DFT results

| Formula | Symmetry | System | measured | Method | Volume [Å³/atom] |
|---|---|---|---|---|---|
| TiWSi$_2$ | Pmc2$_1$ | -1.5% uniaxial strain along [010] | - | r2SCAN | 14.2 |
| Zn$_5$Mg$_2$O$_7$ | R3m | +0.5% biaxial strain in the (10-10) plane | - | rigid-ion Morse (force field) | 11.8 |
| Al$_2$GaYN$_4$ | Cm | - | - | MACE-MPA-0 (machine-learned potential) | 12.8 |
| PdO | P6$_3$mc | - | PdO (P42/mmc): volume = 12.23 Å³/atom (diffraction) | PBE | 12.8 |
| 2H-SiC | - | at 15 GPa | SiC (P63mc) at ambient pressure: volume = 10.34 Å³/atom (diffraction) | GFN1-xTB (tight binding) | 10.6 |
| Ge$_3$Si$_5$ | Cm | +2% uniaxial strain along [100] | - | PBEsol | 21.2 |
| hcp Y | P6$_3$/mmc | - | volume = 33.79 Å³/atom (diffraction) | PBEsol | 31.3 |
| MnFeNi2 | P4/mmm | -1% biaxial strain in the (001) plane | - | MACE-MPA-0 (machine-learned potential) | 11.4 |